DFT results

## orthorhombic Ba2ZnBi2 (space group Ibam)
TPSS results
remark: doubtful: the gap is so narrow that the bands may be crossed or inverted
calculated E_gap: 0.1 eV

## anatase TiO2, (100) plane strained biaxially by +0.8%
DFT (r2SCAN) results
volume per atom: 12 Å³ per atom
observed: unstrained TiO2 (I41/amd): volume 11.35 Å³/atom (298 K, diffraction)

## KMnH3 (space group Pm-3m), spins alternating (001) planes
DFT (PBEsol) results
largest atomic spin magnetic moment: 3.403 μ_B
energy relative to the FM-initialized state: 16.16 meV per Mn atom

## hexagonal Zr2TaNbN4 (space group P-6m2), biaxially strained by +1.5% in the (11-20) plane, cell otherwise fixed
DFT (PBE) results
D(E) averaged from about 0.2 eV below to about 0.2 eV above EF: 0.396 states/eV per atom
total energy per atom referenced to zero strain: 10.17 meV atom⁻¹
mean in-plane normal stress in the tension-positive convention: 9.538 GPa

## trigonal CdZnTe2 (space group P3m1)
DFT (r2SCAN) results
conduction-band effective mass: 0.11 m_0

## InAlP2 (space group P-4m2)
HSE06@PBE results
calculated minimum direct energy gap: 2.172 eV
observed: In0.5Al0.5P (zincblende random alloy, F-43m): smallest direct gap 2.6 eV (film, low-temperature optical absorption)

## TaVO5 (space group Pm), at 4.5 GPa
GW (G0W0@PBE) results
calculated E_gap: 2.4 eV

## FeLi3 (space group Pm-3m)
optB88-vdW results
magnetic moment: 0.6 μB per atom

## monoclinic MoSnS4 (space group P2/m)
rVV10 results
bulk modulus: 42 GPa

## cubic TaMg (space group Pm-3m)
EAM (force field) results
remark: doubtful: the cell is unstable against strain in DFT
bulk modulus: 166 GPa

## trigonal Cd2Au2O5 (space group P-3m1)
PBE+D3 results
remark: doubtful: it includes the strain energy of another functional's geometry
formation energy from the elements: -0.3 eV atom⁻¹

## monoclinic Pd2SiGe (space group P21), uniaxial strain ε = -3% along [010]
DFT (r2SCAN) results
remark: doubtful: it relaxed to a cell whose proportions differ from the given one's by over 8%
D(E) averaged from about 0.2 eV below to about 0.2 eV above EF: 0.264 states/eV per atom
total energy per atom referenced to zero strain: 7.729 meV atom⁻¹
longitudinal stress in uniaxial tension (+) or compression (−): -4.975 GPa

## trigonal Ga4TeSe2S (space group P3m1)
PBE+D3(BJ) results
volume per atom: 25 Å³ per atom

## VZrSe4 (space group P-6m2)
rev-vdW-DF2 results
magnetic moment: 0.1 μB per atom

## monoclinic Ge2In2STe4 (space group Cm)
DFT (PBE) results
calculated E_gap: 0.0 eV

## orthorhombic InGa2Sb3 (space group Imm2)
DFT (PBE) results
bulk modulus: 42 GPa

## hexagonal HfN (space group P63/mmc), NiAs-type before relaxation
DFT (PBE) results
formation energy from the elements: -1.4 eV atom⁻¹
observed: HfN (Fm-3m): formation enthalpy -373.6 kJ/mol (298 K, Kubaschewski thermochemical tables)

## rhombohedral Hf3Mo2N5 (space group R-3m)
DFT (PBEsol) results
density: 12.33 g/cm^3
mean NN distance: 2.199 Å
cell parameter a: 3.142 Å
c: 37.67 Å
mean distance d_avg of the 6 nearest atoms from the Hf site: 2.208 Å

## Cd3Hg3S5Se (space group P3m1)
Stillinger-Weber (force field) results
C44: 26.83 GPa
Voigt-Reuss-Hill Poisson ratio ν_VRH: 0.289
longitudinal acoustic velocity (polycrystalline average): 3.995 km/s
transverse sound velocity vt of the polycrystalline aggregate: 2.176 km/s
ΘD (elastic): 245.7 K

## In2PSb (space group P-4m2), +3.6% shear strain between [100] and [001]
PBE0 results
calculated minimum direct energy gap: 0.883 eV

## rhombohedral NiRu (space group R-3m)
DFT (PBE) results
D(E) averaged from about 0.2 eV below to about 0.2 eV above EF: 1.526 states/eV per atom
average electron speed at the Fermi level: 3.061 10⁵ m/s

## monoclinic InAlN2 (space group Cm), uniaxial strain ε = -1.5% along [100]
DFT (LDA) results
hole effective mass mh* harmonically averaged over directions: 0.427 m_0
total energy per atom referenced to zero strain: 2.090 meV atom⁻¹
longitudinal stress in uniaxial tension (+) or compression (−): -3.315 GPa

## MgZnS2 (space group P3m1)
DFT (PBE) results
remark: without LO-TO splitting
top zone-centre optical mode: 352 cm-1

## Pb2TiTaO6 (space group P4/mmm), +1.6% uniaxial strain along [110]
DFT (PBEsol) results
remark: doubtful
largest atomic spin magnetic moment: 0.000 μ_B

## orthorhombic HfWO5 (space group Pmm2)
DFT (PBEsol) results
calculated E_gap: 0.2 eV

## chalcopyrite CuGaSe2 (space group I-42d), (001) plane strained biaxially by -0.8%
DFT (LDA) results
volume per atom: 21 Å³ per atom
observed: unstrained CuGaSe2 (I-42d): volume 21.76 Å³/atom (293 K, diffraction)

## orthorhombic Ti4CN3 (space group Cmmm), biaxially strained by +2% in the (001) plane, cell otherwise fixed
DFT (LDA) results
D(E) averaged from about 0.2 eV below to about 0.2 eV above EF: 0.355 states/eV per atom
total energy per atom referenced to zero strain: 16.84 meV atom⁻¹
mean in-plane normal stress in the tension-positive convention: 13.96 GPa

## tetragonal LaAlSi (space group I41md), (001) plane strained biaxially by -2.4%
DFT (LDA) results
volume per atom: 21 Å³ per atom

## SrHfP2 (space group R-3m)
revPBE results
remark: without LO-TO splitting
top zone-centre optical mode: 318 cm-1

## cubic Fe (space group Fm-3m)
DFT (PBEsol) results
remark: doubtful
volume per atom: 10 Å³ per atom
observed: volume 11.58 Å³/atom (diffraction)

## hcp Pd (space group P63/mmc)
DFT (PBEsol) results
minimum optical phonon frequency ω_min at the Γ point (imaginary modes negative): 71.29 cm-1

## Ti2N2FBr, 2D form
PET-OMat-S (machine-learned potential) results
minimum optical phonon frequency ω_min at the Γ point (imaginary modes negative): -84.59 cm-1